DFT results

monoclinic NiCoCu4Al6 (P2/m) was studied in DFT (PBEsol), where its formation energy equals -0.3 eV per atom.
Within vdW-DF-cx, Ba2FeTaO6 (P4/mmm) (-3% biaxial strain in the (001) plane) (remark: not the ground state) is found to have a density of states within about 0.2 eV of the Fermi level of 0.216 states/eV per atom, a spin polarisation near the Fermi level of -51.55 % and a largest spin moment on one atom of 3.227 μB.
Experimentally, Sn (Fd-3m) has a C11 of 69 GPa (gray tin, 300 K), a C12 of 29.3 GPa (inelastic neutron scattering) and a C44 of 36.2 GPa (gray tin). Experimentally, Sn (I41/amd) has a Young's modulus of 50 GPa and a Poisson's ratio of 0.33 (293 K, annealed). Experimentally, Sn (tetragonal, I41/amd) has a shear modulus of 18.4 GPa. Within r2SCAN meta-GGA, α-Sn (Fd-3m) is found to have a shear modulus (Hill average) of 25.31 GPa, a Young's modulus (Hill average) of 63.61 GPa, an elastic constant C11 of 67.45 GPa, an elastic constant C12 of 31.57 GPa, an elastic constant C44 of 31.88 GPa and a Poisson's ratio (Hill average) of 0.257.
Within DFT (PBE), trigonal NbTiAl10 (P312) is found to have a density of states within about 0.4 eV of the Fermi level of 0.618 states/eV per atom.
An isolated sheet of PbS was studied in optB88-vdW, where its calculated smallest direct gap equals 1.821 eV.
cubic perovskite ScLaO3 (lattice parameters set to ScInO3 values) was studied in revPBE, where its bulk modulus equals 149 GPa.
Within SevenNet-0+D3(BJ) (machine-learned potential), rhombohedral Al2InGaSe6 (R3) is found to have a lowest optical phonon at the zone centre (negative if imaginary) of 43.73 cm⁻¹.
In experiments on unstrained Ru2Si3 (high-temperature, P-4c2), the band gap is 0.44 eV (thermal gap). tetragonal Ru2Si3 (+1.5% equibiaxial strain in (001), other strain components zero) was studied in HSE06@PBE, where its calculated band gap equals 0.7 eV.